{"compound": "Ti2Pt3S5Se5", "space_group": "Cm", "system": "sheet, 1 layer", "method": "HISS", "calculated minimum direct band gap [eV]": 1.640}
{"compound": "LaPt4CuGa2", "space_group": "R-3m", "system": "(11-20)-oriented surface, 10.6-Å-thick slab", "method": "r2SCAN+SOC", "DOS within ~0.2 eV of EF [states/eV per atom]": 0.414}
{"compound": "CdHg6SeTe6", "space_group": "Imm2", "method": "PBEsol", "ΔEf [eV atom⁻¹]": -0.19}
{"compound": "CsKC2", "space_group": "Pnma", "system": "(010) surface, 8.8 Å film", "method": "HISS", "VBM depth below vacuum [eV]": 4.52}
{"compound": "Cs2Ti2TeSe3", "space_group": "P1", "method": "HSE06", "volume [A^3/atom]": 38.5}
{"compound": "LaRh6In5", "space_group": "Cmmm", "system": "neutral In vacancy (site 3 of 3), 36-atom cell, from the pure elements", "method": "HSE06", "remark": "doubtful: it includes the strain energy of another functional's geometry", "E_form [eV]": 2.74}
{"compound": "pyrochlore indium disilicate", "expt.": "In2Si2O7 (C2/m): volume 11.89 Å³/atom (300 K, diffraction)", "method": "SevenNet-0 (machine-learned potential)", "volume [A^3/atom]": 9.9}
{"compound": "MoAs", "space_group": "P3m1", "system": "Si substituting for As, 1 in 18", "method": "optPBE-vdW", "DOS within ~0.4 eV of EF [states/eV per atom]": 0.493}
{"compound": "Li2ZrF6", "space_group": "P-31m", "system": "(11-20) surface, 10.0 Å film", "method": "r2SCAN", "specific surface energy [J/m2]": 0.75}
{"compound": "Pt2NiPd5Ge4Si4", "space_group": "I4mm", "method": "PBEsol", "DOS within ~0.4 eV of EF [states/eV per atom]": 0.281, "PtNi3Ge2Si2–PtPd3Ge2Si2 mixing energy (Pmm2 endmembers as reference) [meV per atom]": 12.61}
{"compound": "YMn4Si2", "space_group": "Cmmm", "system": "(110)-oriented surface, 14.7-Å-thick slab", "method": "optB88-vdW", "remark": "doubtful: it includes the strain energy of another functional's geometry", "specific surface energy [J/m2]": 2.66}
{"compound": "Zr5MoRh4", "space_group": "P4/mmm", "system": "(110) surface, 9.3 Å film", "method": "vdW-DF2", "remark": "doubtful", "DOS within ~0.2 eV of EF [states/eV per atom]": 0.837}
{"compound": "AgI", "space_group": "P63mc", "method": "r2SCAN+D3(BJ)", "unit-cell parameter a [Å]": 4.458, "lattice constant c [Å]": 14.87}
{"compound": "Au3Cu2", "space_group": "C2/m", "system": "(001)-oriented surface, 4.5-Å-thick slab", "expt.": "Cu0.4Au0.6 (alloy): mean surface energy 0.91 J/m² (1123 K)", "method": "BEEF-vdW", "remark": "doubtful: it includes the strain energy of another functional's geometry", "specific surface energy [J/m2]": 0.99}
{"compound": "ordered CdS0.5Te0.5", "space_group": "R3m", "system": "(11-20)-oriented surface, 8.7-Å-thick slab", "method": "PBEsol", "CBM depth below vacuum [eV]": 4.11}
{"compound": "Ca4Ir4Ga2SiGe", "space_group": "I4mm", "method": "r2SCAN", "polycrystalline shear wave velocity [km/s]": 2.531, "elastic Debye temperature θD [K]": 304.9}
{"compound": "Cs2TlRuF6", "space_group": "Fm-3m", "system": "(110)-oriented surface, 13.0-Å-thick slab", "method": "PBEsol", "DOS within ~0.2 eV of EF [states/eV per atom]": 0.730, "spin polarization near EF [%]": -99.56, "largest atomic spin magnetic moment [Bohr magnetons]": 0.767}
{"compound": "Au5Cu4Al", "space_group": "P4/mmm", "system": "Cd substituting for Au (next to 2 Au and 8 Cu), 1 out of 20", "method": "PBEsol", "DOS within ~0.4 eV of EF [states/eV per atom]": 0.293}
{"compound": "Fe2Ge8As3P5", "space_group": "P1", "method": "PET-OMat-S (machine-learned potential)", "volume [A^3/atom]": 18.6}
{"compound": "KZnP", "space_group": "P-6m2", "system": "(11-20)-oriented surface, 10.1-Å-thick slab", "method": "LDA", "CBM depth below vacuum [eV]": 2.60}
{"compound": "SrCuZn2Ga", "space_group": "Imm2", "system": "(100)-oriented surface, 8.5-Å-thick slab", "method": "r2SCAN+D3(BJ)-ATM", "calculated band gap [eV]": 0.00}
{"compound": "Mg2VI6", "space_group": "P-31m", "method": "LDA", "remark": "doubtful: it includes the strain energy of another functional's geometry", "ΔEf [eV atom⁻¹]": -1.17}
{"compound": "lead zirconate", "space_group": "Amm2", "expt.": "volume 14.36 Å³/atom (diffraction)", "method": "r2SCAN", "volume [A^3/atom]": 14.7}
{"compound": "MgBeHg4S6", "space_group": "Cm", "method": "r2SCAN", "electron effective mass m* [m0]": 0.15}